Task: estimate the vdW-DF-cx result for a (100)-oriented surface of ordered Cd$_{0.2}$Zn$_{0.8}$Se [I-4m2] (6.1-Å-thick slab).
Answer: ionization energy 5.52 eV

Q: What does DFT (PBEsol) give for a (100)-oriented surface of Ca$_3$Au [Pnma] (11.7-Å-thick slab)?
A: The density of states within about 0.2 eV of the Fermi level is 0.824 states/eV per atom.

Task: estimate the HSE06@PBE result for the (11-20) surface of InGaPAs [R3m] (10.4 Å film).
Answer: computed smallest direct gap 1.585 eV

Q: What does rev-vdW-DF2 give for CdCl2-type NiCl$_2$ [R-3m]?
A: The volume is 19.4 Å³/atom.
Experimentally, NiCl2 (R-3m) has a volume of 20.31 Å³/atom (diffraction).